First-principles data

crystal & symmetry & case & functional & remark & result & observed \\
\hline
ZrTiHfS6 & Cm & - & DFT-LDA & doubtful: it includes the strain energy of another functional's geometry & heat of formation -1.58 eV atom⁻¹ & - \\
Ag2HgSiSe3Te & Cm & -0.75% biaxial strain in the (001) plane & vdW-DF3-opt2 & - & D(E) averaged from about 0.2 eV below to about 0.2 eV above E$_F$ 0.065 states/eV per atom & - \\
Ga2AlN3 & I-4m2 & -2.25% biaxial strain in the (110) plane & PBEsol+D3(BJ) & - & computed band-gap energy 2.62 eV & Ga2AlN3 (alloy, P63mc): band gap 4.09 eV (film, photoluminescence peak) \\
PbTl$_2$I$_4$ & C2/m & - & MN12-SX & - & computed band-gap energy 2.87 eV & - \\